Computed values

BEEF-vdW, with its ensemble's spread run on Heusler Co₂MnSi finished: formation energy = -0.45 eV/atom [lab value: formation enthalpy -169 kJ/mol (at 298 K, by direct synthesis calorimetry)]
r²SCAN+D4 run on barium hexaferrite (BaFe₁₂O₁₉) finished: magnetic moment = 0.62 μB/atom [lab value: saturation moment per atom 0.622 μB (hexagonal, low temperature)]
PBE0 run on CuAl2-type FeGe₂ (remark: in its own antiferromagnetic order) finished: magnetic moment = 0.00 μB/atom
r²SCAN+D4 run on K₂ReH₉ (P-62m) finished: formation energy = -0.34 eV/atom
G₀W₀@PBE run on orthorhombic LaInO₃, on the r2SCAN structure finished: computed band gap = 4.36 eV
vdW-DF2 run on UAs₂ (P4/nmm) finished: formation energy = -0.78 eV/atom [lab value: formation enthalpy -251 kJ/mol, or -0.8671 eV/atom (298 K)]
r2SCAN run on LaFe₄Sb₁₂ (Im-3) finished: longitudinal speed of sound = 4.46 km/s, transverse speed of sound = 2.83 km/s, Debye temperature = 325 K [lab value: longitudinal speed of sound 4.6 km/s (skutterudite, 298 K, 99% dense), transverse speed of sound 2.71 km/s (skutterudite, 298 K, 99% dense), Debye temperature 315 K (skutterudite, 298 K, from elastic constants, 99% dense)]
r²SCAN+rVV10 run on Ta4AlC3 (P63/mmc) finished: volume = 12.7 Å³/atom [lab value: volume 12.64 Å³/atom (293 K, diffraction)]
vdW-DF-cx run on Cr₂AlC MAX phase (P6₃/mmc) (remark: in its own antiferromagnetic order) finished: magnetic moment = 0.00 μB/atom
r2SCAN run on wolframite InNbO₄ finished: isotropic shear modulus = 68.2 GPa, isotropic Young's modulus = 182 GPa, isotropic Poisson's ratio = 0.333, elastic constant C11 = 268 GPa, elastic constant C12 = 150 GPa, elastic constant C13 = 153 GPa
HSEsol run on stibnite-type Bi₂S₃ finished: computed band gap = 1.97 eV [lab value: band gap 1.3 eV (298 K)]
r²SCAN+D4 run on OsO₄ (C2/c) finished: formation energy = -1.03 eV/atom [lab value: formation enthalpy -394.1 kJ/mol]
HSEsol run on perovskite YTiO₃ (Pnma) finished: volume = 11.2 Å³/atom [lab value: volume 11.47 Å³/atom (127 K, diffraction)]
LDA run on orthorhombic PbCl₂ finished: formation energy = -1.34 eV/atom [lab value: formation enthalpy -359.4 kJ/mol (C23, 298.15 K)]
revPBE+D3 run on Mn₃Ta₂O₈ (I4₁/a) (remark: D3 may have made this false) finished: volume = 11.9 Å³/atom [lab value: volume 11.81 Å³/atom (100 K, diffraction)]
SCAN run on BaHgSe₂ (Pmc2₁) finished: volume = 31.6 Å³/atom [lab value: volume 30.76 Å³/atom (153 K, diffraction)]
PBEsol run on tetragonal CsO₂ finished: formation energy = -0.92 eV/atom [lab value: formation enthalpy -289.5 kJ/mol, or -1 eV/atom (single crystal, 298 K)]
HSE06+D3 run on Mn₃Sn (P6₃/mmc) (remark: D3 may have made this false; near a switch in D3) finished: isotropic shear modulus = 44.5 GPa, isotropic Young's modulus = 111 GPa, isotropic Poisson's ratio = 0.248, elastic constant C11 = 131 GPa, elastic constant C12 = 39.2 GPa, elastic constant C13 = 47.5 GPa [lab value: C13 18.1 GPa (hexagonal kagome, antiferromagnetic, single crystal, 300 K, resonant ultrasound spectroscopy)]
r²SCANh run on CaCl2-type CaBr₂ (Pnnm) finished: computed least direct gap = 5.94 eV
G₀W₀@HSE06 run on Ba6SbB3S12 (P21/c), on the r2SCAN+rVV10 structure finished: computed band gap = 4.15 eV
PBEsol run on LiH (Fm-3m) (remark: without LO-TO splitting) finished: highest zone-center phonon = 621 cm-1 [lab value: highest zone-centre phonon 592.4 cm⁻¹]
PBE run on Ba₂BiFeS₅ (Pnma) (remark: in its own antiferromagnetic order) finished: magnetic moment = 0.00 μB/atom
r²SCAN0 run on antifluorite Mg₂Pb finished: formation energy = -0.27 eV/atom [lab value: formation enthalpy -52.7 kJ/mol (fluorite, 298 K)]
HSE06 run on Cs₂ZnGe₃S₈ (P2₁/c) (remark: it relaxed far from the starting structure) finished: volume = 30.2 Å³/atom [lab value: volume 27.55 Å³/atom (293 K, diffraction)]